Computed values

SevenNet-0 (machine-learned potential) run on ThCr2Si2-type LaPd2As2 finished: formation energy per atom = -0.92 eV atom⁻¹
PBE+D3(BJ) run on monoclinic B1 N2 Na3 (P21/c), substitutional Ge impurity at the B site (GeB), substituted fraction x = 1/4 (remark: doubtful: it includes the strain energy of another functional's geometry) finished: substitution energy = 3.94 eV
PBE run on ZrPtSi2 (Pmma), neutral Pt vacancy, 32-atom cell, from the pure elements (remark: doubtful: it includes the strain energy of another functional's geometry) finished: energy of formation = 1.71 eV
PBEsol run on monoclinic C8 Hf1 Si4 Zr3 (Cm) finished: formation energy per atom = -0.04 eV atom⁻¹
LDA run on cubic B6 Y1 (Pm-3m) finished: cell parameter a = 4.041 angstrom, ρ_calc = 3.869 g/cm³, mean NN distance = 1.802 angstrom, shortest interatomic distance d_min = 1.608 angstrom; vs expt.: a = 4.08 Å (CaB6 type), density 3.67 g/cm³ (CaB6 type)
PBE run on rock salt LiF, (110) face, 9.9 Å thick film finished: ionization potential (IP) = 7.14 eV; vs expt.: LiF (Fm-3m): ionisation energy 12.3 eV (approximate; called work function, vacuum level to valence band top)
r2SCAN run on HfWCN (P3m1) finished: DOS within ~0.4 eV of EF = 0.371 states/eV per atom
optB86b-vdW run on 2H-WTe2 (P63/mmc), two-dimensional (2D) nanosheet, 3-layer stack finished: electron affinity = 3.86 eV
HSE06@PBE run on trigonal Al2 Li1 Na1 S4 (P3m1) finished: computed minimum direct band gap = 1.393 eV
r2SCAN run on NbWSe2Te2 (P-6m2) (remark: doubtful) finished: DOS within ~0.4 eV of EF = 0.502 states/eV per atom
PET-OMAD-S (machine-learned potential) run on Sc4AlN5 (C2/m) finished: mean atomic volume = 10.6 Å³ per atom
PBE run on monoclinic Al2 P1 Sb1 (Cm), (010) face, 8.3 Å thick film finished: computed Eg = 1.02 eV
PBE run on hexagonal In1 Y2 (P63/mmc), (11-20) face, 10.6 Å thick film (remark: doubtful: it includes the strain energy of another functional's geometry) finished: surface energy γ = 0.90 J/m²
r²SCAN+rVV10 run on TiMoS2Se2 (P3m1), neutral Mo interstitial, 24-atom cell finished: DOS within ~0.4 eV of EF = 0.368 states/eV per atom
SevenNet-0 (machine-learned potential) run on rhombohedral Ge4 Si3 (R3m), neutral vacant Ge site (VGe) (site 6 of 8), 42-atom simulation cell, Ge-rich chemical potentials finished: energy of formation = 1.35 eV
PBE run on tetragonal Hf1 O6 Sr2 Zr1 (P4/mbm), neutral vacant Hf site (VHf), 40 atoms per supercell finished: cell spin magnetic moment = 3.998 Bohr magnetons, max. atomic spin moment ms = 0.388 Bohr magnetons
PBE+D3(BJ) run on monoclinic S1 Se3 Sn2 (C2/m), two-dimensional (2D) nanosheet, 1L finished: ionization potential (IP) = 5.96 eV
PBE+D4 run on orthorhombic Cs1 O2 Rb1 (Imm2), (100) face, 8.4 Å thick film (remark: doubtful: it includes the strain energy of another functional's geometry) finished: surface energy γ = 0.40 J/m²
PBEsol run on orthorhombic Al2 Ge1 Si1 Y2 (Amm2), (010) face, 4.0 Å thick film finished: mean NN distance = 2.674 angstrom, distance between the top and bottom atomic planes of the slab = 2.679 angstrom, shortest interatomic distance d_min = 2.531 angstrom
PBE+D3(BJ) run on monoclinic As1 Nb2 O8 Sb1 (Pm) finished: conduction-band effective mass = 1.72 m_0
PBE+D3(BJ) run on monoclinic Bi2 Sb2 Se1 Te5 (Cm), neutral vacant Bi site (VBi) (site 2 of 2), 30 atoms per supercell (remark: doubtful: the moment doesn't fit the electron count, so bands are partly filled on this k-mesh) finished: cell spin magnetic moment = 1.308 Bohr magnetons, max. atomic spin moment ms = 0.158 Bohr magnetons
PBEsol run on monoclinic Ge1 N8 Si4 Zr1 (C2/m) finished: ρ_calc = 4.846 g/cm³, mean NN distance = 1.850 angstrom, cell parameter a = 9.872 angstrom, b-axis lattice constant = 5.734 angstrom, cell length c = 5.735 angstrom, lattice angle β of the conventional cell = 125.0 °
PBE+D3(BJ) run on orthorhombic Ag6 In1 Li1 S4 (I222) (remark: doubtful: it includes the strain energy of another functional's geometry) finished: formation energy per atom = -0.22 eV atom⁻¹
PBE run on Ca1 Si2, (11-20)-oriented film, ~10 Å thick, outermost Ca replaced by La finished: work function φ = 3.72 eV
PBEsol run on cubic Ga4 Mn1 (Im-3m) finished: DOS within ~0.4 eV of EF = 0.378 states/eV per atom, max. atomic spin moment ms = 1.045 Bohr magnetons; vs expt.: ordered moment 0.8 μB (cubic PtHg4 type, for Mn, 1.5 K, neutron powder diffraction)
PBEsol run on rhombohedral S1 Te1 Zn2 (R3m), substitutional In impurity at the Zn site (InZn) (next to 3 S and 1 Te), substituted fraction x = 1/14 finished: cell parameter a = 4.103 angstrom, cell length c = 19.85 angstrom, average distance from the impurity site to the 4 nearest atoms = 2.756 angstrom, volume change per atom = 2.562 %
PBEsol run on cubic Be1 Os2 Si1 (Fm-3m), (110) face, 6.1 Å thick film finished: DOS within ~0.2 eV of EF = 0.775 states/eV per atom
PBEsol run on trigonal Al3 Cu1 Ti1 (P3m1), substitutional Ag impurity at the Cu site (AgCu), substituted fraction x = 1/6 finished: cell parameter a = 4.192 angstrom, cell length c = 5.427 angstrom, average distance from the impurity site to the 11 nearest atoms = 2.735 angstrom, volume change per atom = 1.646 %
PBE+D3 run on tetragonal Ga1 In2 N1 Sb2 (I-4m2), (100) face, 8.2 Å thick film finished: computed Eg = 0.00 eV
HSE06@PBE run on monoclinic Cd1 O4 Zn3 (Cm) finished: computed Eg = 1.94 eV; vs expt.: Cd1 O4 Zn3 (alloy, P63mc): band gap 2.46 eV (film, near-band-edge luminescence)
PBE run on orthorhombic Pd1 Sn4 (Ccce) finished: cell parameter a = 6.544 angstrom, b-axis lattice constant = 11.68 angstrom, cell length c = 6.536 angstrom, ρ_calc = 7.730 g/cm³, mean NN distance = 2.828 angstrom, shortest interatomic distance d_min = 2.828 angstrom; vs expt.: a = 6.442, b = 11.445, c = 6.389 Å (on the paper's own axes)
PBE run on K2NaCl3 (P-3m1), Pb substituting for Na, 1 in 4 finished: substitution energy = 3.29 eV